Sc6SSe4Te4, sheet
functional: DFT-LDA
remark: doubtful
ionization potential: 5.72 eV

BiSbTe [No. 156], uniaxial strain ∥ [1-100]: +4.5%, transverse dimensions constant
functional: DFT (PBEsol)
uniaxial stress σ (positive in tension): 3.071 GPa

rutile FeF2 [P42/mnm]
functional: DFT (PBE)
remark: not the ground state
calculated density: 4.113 g/cm3
nearest-neighbor distance averaged over all atoms: 2.014 Å
unit-cell parameter a: 4.732 Å
c: 3.384 Å
avg. NN distance at the Fe site (6 neighbors): 2.107 Å
experiment: density = 4.28 g/cm³ (rutile), a = 4.69, c = 3.309 Å (tetragonal)

TaNbCN [No. 160]
functional: DFT (PBE)
electronic DOS in a window of about ±0.2 eV centered on the Fermi energy: 0.295 states/eV per atom
Fermi velocity averaged over the Fermi surface: 7.863 10⁵ m/s

Zr5Ge3 [No. 193]
functional: DFT (PBEsol)
electronic DOS in a window of about ±0.4 eV centered on the Fermi energy: 0.506 states/eV per atom

ZrTaNbSi6 [No. 3]
functional: DFT (PBE)
electronic DOS in a window of about ±0.2 eV centered on the Fermi energy: 0.225 states/eV per atom

BaSrMgReO6 [No. 216]
functional: DFT (PBE)
ΔH_f: -2.43 eV/atom

GeSc2Se2Te2 [R-3m], at 2 GPa
functional: DFT-LDA
electronic DOS in a window of about ±0.2 eV centered on the Fermi energy: 0.829 states/eV per atom

lithium gallium ditelluride, free-standing 2D crystal, at the lattice parameters of InGaTe2
functional: DFT (PBEsol)
out-of-plane distance between the outermost atoms: 5.245 Å

PdAu [No. 166], (10-10) biaxial strain, ε = +1.5%
functional: DFT (PBE)
mean atomic volume: 16.8 Å^3/atom

VNbO4 [Cmmm], +1% biaxial strain in the (100) plane
functional: DFT (PBE)
mean atomic volume: 11.3 Å^3/atom

Y2SiGeO7 [No. 8], uniaxially strained by -3% along [010]
functional: DFT (PBEsol)
strain energy: 3.487 meV atom⁻¹
uniaxial stress σ (positive in tension): -2.556 GPa

rock-salt ScC [Fm-3m]
functional: SevenNet-l3i5 (machine-learned potential)
mean atomic volume: 12.8 Å^3/atom

Fe3Co3Ga2 [No. 166]
functional: DFT (PBE)
remark: not the ground state; doubtful
electronic DOS in a window of about ±0.2 eV centered on the Fermi energy: 1.062 states/eV per atom
spin polarization ratio near the Fermi energy: -21.81 %
highest spin moment of any atom: 2.628 μ_B

ordered Si0.5Ge0.5 [No. 44]
functional: DFT (r2SCAN)
m_h* (harmonic average over directions): 0.161 mₑ

Li4SrSe2I2 [P4/mmm], -1% uniaxial strain along [110]
functional: PET-OMAD-S (machine-learned potential)
mean atomic volume: 27.2 Å^3/atom

HfSnSi2O8 [No. 3]
functional: LAK
remark: doubtful: it includes the strain energy of another functional's geometry
ΔH_f: -2.72 eV/atom

FeCo7 [P-6m2], +1.6% biaxial strain in the (0001) plane, other dimensions held
functional: DFT (PBEsol)
net magnetization: 1.66 Bohr magnetons per atom

YSc2InN4 [No. 166], (10-10) biaxial strain, ε = +2%
functional: PET-OMAD-S+D3(BJ) (machine-learned potential)
strain energy: 11.29 meV atom⁻¹
mean in-plane stress σ_∥ (positive = tensile): 7.356 GPa

Ni2In3 [P-3m1], at 8 GPa
functional: PBE+SOC
electronic DOS in a window of about ±0.2 eV centered on the Fermi energy: 0.309 states/eV per atom

cubic Laves phase NaAu2
functional: DFT-LDA
calculated band gap E_g: 0.00 eV

ZrNbRu2Si2 [No. 6], under an applied pressure of 2 GPa
functional: PET-OMAD-S (machine-learned potential)
mean atomic volume: 14.9 Å^3/atom

layered lithium cobalt dioxide
functional: GLLB-SC
m_h* (harmonic average over directions): 3.528 mₑ

inverse perovskite Ca3SnO
functional: DFT-LDA
remark: doubtful
lowest ω_opt(Γ) (< 0 if imaginary): 122.3 cm⁻¹

YScGaN3 [No. 156], (0001) biaxial strain, ε = -2.4%
functional: DFT (PBE)
calculated direct gap E_g,dir: 1.644 eV

Ba2TiSnO6 [No. 123], (100) biaxial strain, ε = +1.6%
functional: RPBE
calculated direct gap E_g,dir: 2.118 eV

Pb4SnSe5 [I4/mmm], +0.75% shear strain between [100] and [001]
functional: PET-OMAD-S (machine-learned potential)
strain energy: 0.054 meV atom⁻¹
tangential stress: 0.078 GPa

CrSbCl [No. 156]
functional: DFT-LDA
remark: not the ground state
mean atomic volume: 21.6 Å^3/atom

GaAlPSb [No. 160]
functional: DFT (PBE)
lowest ω_opt(Γ) (< 0 if imaginary): 70.97 cm⁻¹

Ga6PAs5 [No. 156]
functional: GFN1-xTB (tight binding)
G_VRH: 28.62 GPa
Young's modulus E in the Hill approximation: 73.74 GPa
elastic stiffness coefficient c11: 101.2 GPa
elastic stiffness coefficient c12: 40.70 GPa
elastic stiffness coefficient c13: 33.95 GPa
elastic stiffness coefficient c33: 103.2 GPa

IrPtNi2Si4 [No. 6]
functional: SevenNet-0 (machine-learned potential)
mean atomic volume: 13.6 Å^3/atom

β-mercury(II) sulfide
functional: DFT-LDA
mean atomic volume: 24.8 Å^3/atom
experiment: volume = 25.05 Å³/atom (diffraction)